At the DFT-PBE level, perovskite LaNO2Zr shows an E_form of -2.74 eV atom⁻¹.
According to DFT-HSE06, Li2MgSi (space group P-43m, no. 215) has an E_form of -0.28 eV atom⁻¹.
According to DFT-HSE06, SiO2 (space group Fd-3m) has an E_form of -2.92 eV atom⁻¹. Experimentally, it has a formation enthalpy of -906 kJ/mol (β cristobalite, 298 K).
According to DFT-HSE06, CsRb2TaS4 (space group P213) has an E_form of -1.40 eV atom⁻¹.
According to DFT-r2SCAN, NNi3Sr6 (space group P-3m1, no. 164) has an E_form of -0.20 eV atom⁻¹.
At the DFT-r2SCAN level, Ta6Zn7 (space group R-3m) shows an E_form of -0.15 eV atom⁻¹.
According to DFT-r2SCAN, K2ReF6 (space group Fm-3m) has an E_form of -2.73 eV atom⁻¹.
At the r2SCAN+U level, NaWF6 (space group C2/m) shows an E_form of -2.90 eV atom⁻¹. Experimentally, NaWF6 (phase not stated) has a formation enthalpy of -2211 kJ/mol (single crystal).
At the r2SCAN+U level, MnO6Pa2 (space group P42/mnm, no. 136) shows an E_form of -3.50 eV atom⁻¹.
At the DFT-PBE level, Ni2O4Zn (space group I41/amd, no. 141) shows an E_form of -0.97 eV atom⁻¹.
At the DFT-r2SCAN level, ZnBe5N4 (space group P3m1) shows an E_form of -0.96 eV atom⁻¹.
At the DFT-PBE level, CsGeS4Sm (space group P21, no. 4) shows an E_form of -1.30 eV atom⁻¹.
At the r2SCAN+U level, CrFO (space group Pnma, no. 62) shows an E_form of -2.58 eV atom⁻¹.
At the r2SCAN+rVV10 level, SiTe2Th2 (space group R-3m, no. 166) shows an E_form of -1.04 eV atom⁻¹.
According to r2SCAN+rVV10, Cs2Nb3Tc3S6 (space group P-6) has an E_form of -1.07 eV atom⁻¹.
According to DFT-r2SCAN, alpha-F3Fe has an E_form of -2.62 eV atom⁻¹. Experimentally, F3Fe (R-3c) has a formation enthalpy of -1042 kJ/mol, or -2.7 eV/atom (trigonal).
According to DFT-r2SCAN, YbPb (space group P4/mmm) has an E_form of -0.64 eV atom⁻¹. Experiment gives it a formation enthalpy of -116.9 kJ/mol (298 K, Knudsen effusion mass spectrometry).
At the DFT-r2SCAN level, V2ReRh9 (space group R3m) shows an E_form of -0.32 eV atom⁻¹.
At the r2SCAN+rVV10 level, AsLi2Na (space group P63mc, no. 186) shows an E_form of -0.69 eV atom⁻¹.
According to DFT-r2SCAN, As2Sr2Zn (space group Pmmn, no. 59) has an E_form of -1.15 eV atom⁻¹.
According to DFT-r2SCAN, BiCdFO2 (space group P-1, no. 2) has an E_form of -1.65 eV atom⁻¹.
According to DFT-r2SCAN, K2Na3O4Tl (space group Ibam, no. 72) has an E_form of -1.20 eV atom⁻¹.
According to DFT-PBE, tetragonal BiClO has an E_form of -1.26 eV atom⁻¹. When it is measured, the formation enthalpy is -87.3 kcal/mol (298 K).
According to DFT-r2SCAN, CrS3Y (space group Pnma, no. 62) has an E_form of -1.71 eV atom⁻¹.